crystal & symmetry & system & functional & remark & transverse sound velocity v$_{t}$ of the polycrystalline aggregate [km s⁻¹] & Debye temperature (elastic) [K] & lab value \\
\hline
Y2CoPt3Si4 & P-4m2 & - & DFT (r2SCAN) & - & 2.613 & 341.5 & - \\
Cs4SrCaMg2Bi4 & P1 & - & SevenNet-0 (machine-learned potential) & doubtful: it relaxed to a cell whose proportions differ from the given one's by over 8% & 1.257 & 117.7 & - \\
FePt$_{3}$Cd$_{2}$ intermetallic & P4/mmm & - & DFT-PBEsol & - & 2.032 & 272.2 & - \\
Hf$_{2}$ZnAl intermetallic & Pmmm & - & HSE12 & - & 2.268 & 285.1 & - \\
CaCu$_{2}$GeTe$_{4}$ & Aem2 & - & MACE-MPA-0 (machine-learned potential) & - & 1.627 & 174.8 & - \\
Cu2ZnGeSe4 & Ama2 & - & PET-MAD-S 1.6 (machine-learned potential) & - & 2.220 & 264.4 & Cu2ZnGeSe4 (I-42m): Debye temperature = 260 K (polycrystal, from elastic constants, from ultrasonic pulse-echo speeds of sound) \\
GdKSeS & P2/m & - & DFT (r2SCAN) & - & 2.442 & 264.8 & - \\
Co$_{2}$Pd$_{2}$Fe intermetallic & I4mm & - & DFT-PBEsol & - & 2.817 & 406.5 & - \\
ZnBeSeTe & Ima2 & - & PET-OMAD-S (machine-learned potential) & - & 2.488 & 293.4 & - \\
GaInB$_{2}$N$_{4}$ & P3m1 & - & DFT (LDA) & - & 3.666 & 585.9 & - \\
titanium iron fluoride (Ti$_{2}$FeF$_{9}$) & P-3m1 & - & DFT-PBEsol & - & 3.683 & 501.5 & - \\
MoNi$_{4}$ intermetallic & R-3m & on the lattice of MoPd4 & DFT-PBEsol & - & 1.536 & 207.7 & - \\
V$_{2}$Pd$_{3}$Au$_{3}$ intermetallic & Fmmm & - & DFT (r2SCAN) & - & 1.808 & 241.2 & - \\
anatase-type tin(IV) oxide & - & - & DFT (r2SCAN) & - & 3.028 & 423.7 & SnO2 (P42/mnm): transverse speed of sound = 3.809 km/s (single crystal, Voigt-Reuss-Hill average of ultrasonic elastic constants), Debye temperature = 570 K \\
Sc$_{4}$SiGe$_{3}$ & P-1 & P-1 order with 50% unlike pairs & PET-OMAD-S (machine-learned potential) & - & 3.629 & 454.0 & - \\
InTlF6 & P-3 & - & PET-MAD-S 1.6 (machine-learned potential) & doubtful: it relaxed to a cell whose proportions differ from the given one's by over 8% & 1.731 & 231.7 & - \\